FeRuRhGe (iron ruthenium rhodium germanide) (space group F4̄3m) / LDA / net magnetic moment 1.0 μB/atom
La₂Pd₂PBiO₂ (space group P4mm), under 5 GPa pressure / r²SCAN (remark: without LO-TO splitting) / highest zone-center phonon frequency 396 cm-1
LiScTe2 (space group P-3m1) / PET-OMAD-S (machine-learned potential) / lowest optical phonon at the zone centre (negative if imaginary) 96.42 cm⁻¹
Cs₂PbCl₂At₂ (space group I4/mmm), ε = +2% along [110], all other strain components zero / BEEF-vdW / theoretical smallest direct gap 2.429 eV
InGa₂AlSb₄ (indium gallium aluminum antimonide) (space group P4̄2m), (001)-plane biaxial strain: +2% / r²SCAN / theoretical band gap 0.2 eV
LuScAu₂O₆ (lutetium scandium gold oxide) (space group P2/m), (100)-plane biaxial strain: +4.5% / mBEEF / energy relative to the unstrained cell 49.92 meV/atom / mean in-plane stress, positive in tension 13.26 GPa
Si₃CO₈ (space group C2) / HSE / theoretical band gap 7.9 eV
cubic barium disilicide, ε = +1.5% along [001], all other strain components zero / GGA-PBEsol (remark: without LO-TO splitting) / highest zone-center phonon frequency 360 cm-1; vs experiment: BaSi2 (orthorhombic, Pnma): highest zone-centre phonon = 486 cm⁻¹ (film, Raman microscopy)